First-principles data

YLuSi2O7 in C2, +1.6% uniaxial strain along [001], other dimensions held
functional: TPSS
theoretical minimum direct band gap: 5.062 eV

Fe2PCl, sheet, +0.5% uniaxial strain along a shortest lattice vector
functional: DFT (PBEsol)
remark: doubtful: the cells may differ in a second way, such as a distortion that only some of them made, so their differences needn't come from the stated change
magnetic moment per atom: 1.08 μB/atom

CoSi in P63/mmc
functional: DFT (PBEsol)
density of states within about 0.2 eV of the Fermi energy: 0.490 states/eV per atom
ΔE relative to P213: 279.6 meV atom⁻¹

CdAl in R-3m, in the MgAl lattice
functional: DFT (PBE)
density of states within about 0.2 eV of the Fermi energy: 0.341 states/eV per atom
⟨v_F⟩: 14.25 10⁵ m/s

TaVO4 in Cmmm
functional: DFT (PBEsol)
remark: not the ground state
magnetic moment per atom: 0.00 μB/atom

ZrSi6C7 in I-4m2
functional: DFT (PBE)
cell volume per atom: 11.3 Å3/atom

SnSi3C4 in P-43m, [111] axis strained uniaxially by -2.4%
functional: DFT (PBEsol)
E_strained − E_unstrained: 9.182 meV atom⁻¹
uniaxial normal stress (compression negative): -10.55 GPa

orthorhombic TiNiSi in Pnma, +1.5% biaxial strain in the (100) plane
functional: PET-MAD-S 1.6 (machine-learned potential)
E_strained − E_unstrained: 5.374 meV atom⁻¹
half-trace of the in-plane stress tensor (compression negative): 4.336 GPa

InGaSe2 in P4/mmm, +4.5% biaxial strain in the (001) plane
functional: PET-OMAD-S (machine-learned potential)
lowest zone-center optical phonon frequency (negative if imaginary): -45.72 1/cm

LaGa2 in P6/mmm
functional: AM05
density of states within about 0.2 eV of the Fermi energy: 0.552 states/eV per atom
⟨v_F⟩: 4.689 10⁵ m/s

barium indium niobate (Ba2InNbO6) in P4/mmm, biaxially strained by -0.5% in the (001) plane
functional: DFT (PBE)
remark: doubtful: the gap is so narrow that the bands may be inverted
m_h* (harmonic average over directions): 0.628 m_0

Mg7HgSe6Te2 in Amm2
functional: PET-OMAD-S (machine-learned potential)
enthalpy of formation: -0.98 eV atom⁻¹

HfNiSi4 in R-3m
functional: DFT (PBE)
remark: doubtful: it includes the strain energy of another functional's geometry
enthalpy of formation: -0.35 eV atom⁻¹

Y2MnCoO6 in P-6m2, +2% biaxial strain in the (11-20) plane, other dimensions held
functional: DFT (r2SCAN)
remark: not the ground state
density of states within about 0.2 eV of the Fermi energy: 0.301 states/eV per atom
spin polarization P close to the Fermi level: -76.46 %
highest spin moment of any atom: 3.204 Bohr magnetons

LaAgO3 in Pm-3m
functional: revPBE
ΔE relative to R-3c: 192.7 meV atom⁻¹

TaWMo2Se8 in Pmm2, biaxially strained by +3% in the (010) plane
functional: PBE+D3(BJ)
distance from tungsten to the furthest atom in its first coordination sphere: 2.561 Å
strain along the (010) plane normal: -1.066 %

copper iron tin sulfide (Cu2FeSnS4) in I-42m
functional: SevenNet-0 (machine-learned potential)
enthalpy of formation: -0.36 eV atom⁻¹
expt.: formation enthalpy -417.3 kJ/mol (298.15 K, calorimetry of reaction from binary sulfides)

Sr2Zr2TeSe5 in Amm2
functional: MACE-MPA-0 (machine-learned potential)
remark: without LO-TO splitting
highest-frequency Γ mode without LO–TO splitting: 230 1/cm

Al2NP in P3m1
functional: MACE-MPA-0 (machine-learned potential)
enthalpy of formation: -0.80 eV atom⁻¹

HfZrS4 in P3m1
functional: PET-OMat-S+D3(BJ) (machine-learned potential)
cell volume per atom: 21.9 Å3/atom

LuYAl2O6 in P4/mmm, on the lattice of LaYAl2O6
functional: optB88-vdW
theoretical VBM–CBM gap: 2.96 eV

RhCo in Pm
functional: DFT (PBE)
density of states within about 0.2 eV of the Fermi energy: 1.315 states/eV per atom
spin polarization P close to the Fermi level: -17.97 %
highest spin moment of any atom: 1.845 Bohr magnetons

Ba2HfZrO6 in Fm-3m, biaxially strained by -3% in the (001) plane
functional: RPBE
remark: doubtful
m_h* (harmonic average over directions): 1.220 m_0

BiSbTe3 in P21/m, +1% equibiaxial strain in (001), other strain components zero
functional: HSE03
theoretical minimum direct band gap: 0.366 eV